When Ca₂AuBi in No. 225 ((001) in-plane biaxial strain of -0.75%) is calculated with SOGGA, the volume is 25.7 Å³/atom.

When Cu₂SbTe in No. 187 is calculated with GGA-PBEsol (remark: without LO-TO splitting), the highest zone-center phonon is 192 cm-1.

We ran GGA-PBEsol on TiTaCu₂ in No. 10 and found that its mean distance from the Cu site to its 12 nearest neighbours is 2.732 Å.

When Pb2SeTe in P4/nmm (+0.8% biaxial strain in the (001) plane) is calculated with HSE, the volume is 32.6 Å³/atom.

We ran DFT-LDA on BCl in No. 137 (1 GPa) (remark: without LO-TO splitting) and found that its highest zone-center phonon is 1406 cm-1. Measurements on BCl (P42/nmc) at ambient pressure find a highest zone-centre phonon of 1302 cm⁻¹ (Raman and infrared spectroscopy).

When ZrSn₂S₂Se₄ in No. 12 (0.5 GPa) is calculated with HSE06+D3(BJ), the computed smallest direct gap is 1.209 eV.

We ran PET-OMat-S+D3(BJ) (machine-learned potential) on tetragonal Cu₂CdGeSe₄ (uniaxially strained by +1.6% along [100]) and found that its lowest optical phonon at the zone centre (negative if imaginary) is 33.44 cm⁻¹.

We ran r²SCAN+D3(BJ) on LuScO₂BrCl in No. 25 and found that its density is 4.979 g/cm³, its mean distance to the nearest neighbour is 2.294 Å, its lattice constant a is 3.589 Å, its lattice constant b is 4.012 Å, its lattice constant c is 8.506 Å and its mean distance from the O site to its 4 nearest neighbours is 2.159 Å.

We ran r²SCAN on TaHf₂MoCo₂ in No. 42 and found that its formation energy is -0.12 eV/atom.

When Hf₃BN₂ in No. 71 ((001) in-plane biaxial strain of -2.25%) is calculated with r²SCAN, the lowest optical phonon at the zone centre (negative if imaginary) is 129.0 cm⁻¹.

We ran GGA-PBEsol on Ru₂IrNi₂Al₅ in No. 99 (uniaxially strained by +3% along [100]) and found that its volume is 12.8 Å³/atom.

We ran r²SCAN on SrMgAg₂In₂ in No. 164 (+1.5% [11̄00]/[0001] shear strain) (remark: without LO-TO splitting) and found that its highest zone-center phonon is 187 cm-1.

We ran HSE on Fe₆ZnGe in No. 123 (remark: doubtful: it relaxed to a cell whose proportions differ from the given one's by over 8%) and found that its computed band gap is 0.00 eV.

We ran PET-OMAD-S (machine-learned potential) on InGa₅Bi₆ in No. 156 ((0001) in-plane biaxial strain of -3%, no out-of-plane cell relaxation) and found that its energy relative to the unstrained cell is 17.73 meV/atom and its mean in-plane stress, positive in tension is -3.092 GPa.

We ran PET-OMAD-S (machine-learned potential) on CsRbSn2O3 in R-3m (-1.6% biaxial strain in the (10-10) plane) (remark: without LO-TO splitting) and found that its highest zone-center phonon is 670 cm-1.

When Mg₂SiTe₂Se₂ in No. 42 is calculated with r²SCAN, the mean distance from Te to its nearest neighbour is 2.506 Å.